Simulation summary

At the HSE06 hybrid DFT level, Cr5N6 [P63/mcm] shows a calculated least direct gap of 0.62 eV.
According to HSE06 hybrid DFT, CsCdAs [P6_3/mmc, no. 194] has a calculated least direct gap of 0.47 eV.
According to HSE06 hybrid DFT, chalcopyrite CuInS2 has a calculated least direct gap of 1.20 eV and a calculated band gap with spin-orbit coupling of 1.19 eV. As measured, it has a band gap of 1.43 eV (chalcopyrite) and a band gap of 1.53 eV (bulk).
According to HSE06 hybrid DFT, Zn2AlPN4 [Pmn21] has a calculated least direct gap of 4.21 eV, a density of 4.88 g/cm³ and an energy above competing phases of -8 meV/atom.
According to HSE06 hybrid DFT, K2PbCdSe4 [I-42m, no. 121] has a calculated least direct gap of 2.03 eV.
At the HSE06 hybrid DFT level, LiMgCd3InO6 [C2/c, no. 15] shows a calculated least direct gap of 2.50 eV and a calculated band gap with spin-orbit coupling of 2.31 eV.
According to HSE06 hybrid DFT, Ag2ZnTiS4 [I-4, no. 82] has a calculated least direct gap of 2.56 eV, a calculated band gap with spin-orbit coupling of 2.10 eV, a density of 4.29 g/cm³ and an energy above competing phases of 32 meV/atom.
According to HSE06 hybrid DFT, Hf3N4 [R-3m] has a calculated least direct gap of 2.69 eV and a calculated band gap with spin-orbit coupling of 2.36 eV. Measurements on Hf3N4 (I-43d) find a band gap of 2.05 eV (soft X-ray absorption and emission spectroscopy). Measurements on Hf3N4 (cubic Th3P4 type, I-43d) find a band gap of 1.8 eV (nearly direct; spectroscopy combined with theory, soft X-ray spectroscopy).
According to HSE06+D3, Cu3SbS3 [Pnma, no. 62] has a calculated least direct gap of 2.08 eV, a calculated band gap with spin-orbit coupling of 1.71 eV, a density of 5.59 g/cm³ and an energy above competing phases of 5 meV/atom. Measurements on Cu3SbS3 (I-43m) find a band gap of 1.0 eV (approximate). Measurements on Cu3SbS3 (skinnerite, monoclinic, P21/c) find a density of 5.07 g/cm³ (single crystal).
At the r2SCAN+rVV10 level, CaPbCdF6 [P3m1, no. 156] shows a calculated least direct gap of 4.87 eV.
At the HSE06 hybrid DFT level, TiAs2O7 [P21/c] shows a calculated least direct gap of 4.84 eV.
According to HSE06 hybrid DFT, CdSiN2 [Pna2_1, no. 33] has a calculated least direct gap of 3.38 eV, a calculated band gap with spin-orbit coupling of 2.85 eV, a density of 5.93 g/cm³ and an energy above competing phases of 82 meV/atom.
At the r2SCAN+rVV10 level, Cd2SiTe4 [I-4, no. 82] shows a calculated least direct gap of 1.45 eV.
According to HSE06 hybrid DFT, Y3AlO6 [Cmc2_1, no. 36] has a calculated least direct gap of 6.22 eV.
At the HSE06 hybrid DFT level, NaAgBeGeO4 [Pc, no. 7] shows a calculated least direct gap of 3.69 eV, a calculated band gap with spin-orbit coupling of 3.14 eV, a density of 4.88 g/cm³ and an energy above competing phases of 37 meV/atom.
According to HSE06 hybrid DFT, Cs2Rb3Sr2Ta2O8F3 [C2, no. 5] has a calculated least direct gap of 5.06 eV.